| formula | symmetry | case | method | remark | result | lab value |
|---|---|---|---|---|---|---|
| Y3SiS2 | Immm, No. 71 | - | r2SCAN | - | elongation ratio of the Wulff shape 1.03; particle flatness (Wulff model) 1.03; weighted surface energy of the Wulff shape 0.774 J/m2; 5 nm particle formation energy -1.720 eV/atom; Wulff shape sphericity Ψ 0.82 | - |
| Ga2W3 | P4/mbm, No. 127 | - | r2SCAN | - | mean atomic volume 15.1 Å³/atom | - |
| AgInSnSe4 | I-4 | - | r2SCAN+rVV10 | - | K_0 33 GPa | - |
| LiGaSe2 | I-42d | - | r2SCAN+rVV10 | - | formation enthalpy -1.04 eV/atom | - |
| Mg8Hg3ZnS12 | P1 | - | r2SCANh | - | mean atomic volume 23.1 Å³/atom | - |
| Pt2SeS | P-4m2, No. 115 | - | r2SCAN | - | D_calc 10.34 g cm⁻³; decomposition energy (negative if stable) 23 meV/atom; energy of cohesion 4.66 eV/atom | - |
| TiP | P63/mmc, No. 194 | (20-21)-oriented surface | r2SCAN+rVV10 | - | E_surf 1.76 J/m2 | - |
| Ni2ScSb2 | P4/nmm, No. 129 | - | r2SCAN | - | D_calc 7.20 g cm⁻³; decomposition energy (negative if stable) 283 meV/atom; energy of cohesion 4.07 eV/atom; density of states at the Fermi level 0.48 per eV per atom | - |
| BaBF5 | Pmn21, No. 31 | (100)-oriented surface, atoms: as cut | band alignment in G0W0 (on r2SCAN's bands) | - | quasiparticle ionisation energy (IE) from G_0W_0 11.05 eV; electron affinity from one-shot GW -1.30 eV | - |
| baddeleyite-type HfO2 | - | - | r2SCAN | - | electron self-trapping energy 0.07 eV; separation between the self-trapped electron level and the bottom of the conduction band 0.80 eV; small electron polaron binding energy on a metal or metalloid site 0.07 eV | - |
| post-titanite CaGe2O5 | - | - | HSE06 | - | magnetic moment per atom 0.00 μB/atom | - |
| ZnCo3N | Pm-3m, No. 221 | (111)-oriented surface, slab: large | r2SCAN | - | S adsorption energy (r2SCAN) -2.218 eV | - |
| PdHg3Mg8S12 | P1, No. 1 | - | r2SCAN | - | mean atomic volume 23.3 Å³/atom | - |
| PtK2Te2 | Immm, No. 71 | - | r2SCAN | - | shear modulus 12 GPa; elastic modulus 30 GPa | - |
| PtLi3 | Fm-3m, No. 225 | neutral Pt vacancy defect (Vac_{Pt}), Pt-rich | r2SCAN | - | E_f 1.54 eV | - |
| V2P3O10 | P21/m | - | r2SCAN+rVV10 | - | D_calc 3.42 g cm⁻³; decomposition energy (negative if stable) 24 meV/atom; energy of cohesion 5.75 eV/atom | - |
| HfY4N4 | R-3m, No. 166 | - | r2SCAN | - | shear modulus 67 GPa; elastic modulus 173 GPa | - |
| Pt5Y2Ge3 | Ibam, No. 72 | - | r2SCAN | - | mean atomic volume 18.2 Å³/atom | - |
| Co2Nb3Si | Fd-3m, No. 227 | - | r2SCAN | - | mean atomic volume 14.4 Å³/atom | - |
| InNb6Te8 | P-6 | - | r2SCAN | - | mean atomic volume 24.8 Å³/atom | - |
| Y4NS3 | I4/mmm, No. 139 | - | r2SCAN | - | mean atomic volume 19.7 Å³/atom | - |
| CdHgO2 | C2/m, No. 12 | - | r2SCANh | - | mean atomic volume 16.0 Å³/atom | volume 15.04 Å³/atom (diffraction) |
| TmPb2SbO6 | C2/c, No. 15 | - | r2SCANh | 4f levels left out | theoretical band-gap energy 3.98 eV | - |
| TiBa2O4 | P21/c, No. 14 | - | r2SCAN | - | elongation ratio of the Wulff shape 1.051; particle flatness (Wulff model) 1.02; surface area fraction of the dominant form on the equilibrium crystal shape 20 %; weighted surface energy of the Wulff shape 0.70 J/m2; 5 nm particle formation energy -3.188 eV/atom; Wulff shape sphericity Ψ 0.95 | - |